Calculated properties

formula	space group	case	theory	remark	maximum zone-center phonon frequency (no LO-TO splitting) [cm-1]	lab value
delafossite PdCoO2	-	+1.5% strain along the [1-100] axis, no transverse cell relaxation	DFT (r2SCAN)	without LO-TO splitting	704	unstrained PdCoO2 (delafossite, R-3m): highest zone-centre phonon 730 cm⁻¹ (single crystal)
ZrAg5O3	P31m	-	hybrid DFT (HSE06)	without LO-TO splitting	707	-
Sr2CaMoO6	C2/m, monoclinic	-	SevenNet-0+D3(BJ) (machine-learned potential)	without LO-TO splitting	760	-
TaMo6	R-3m	-2% biaxial strain in the (0001) plane	DFT (r2SCAN)	without LO-TO splitting	243	-
GeSi5C2	Pmm2, orthorhombic	+3.6% strain along the [100] axis, no transverse cell relaxation	hybrid DFT (HSE06)	without LO-TO splitting	667	-
AlB2-type ZrB2	-	strained +4.5% in shear between [11-20] and [1-100]	HSE12+SOC	without LO-TO splitting	873	-
HgSbP	P3m1, trigonal	-	optB88-vdW	without LO-TO splitting	336	-
AlGaTe3	Cc, monoclinic	(100) in-plane biaxial strain of +2%, no out-of-plane cell relaxation	PET-OMat-S (machine-learned potential)	without LO-TO splitting	318	-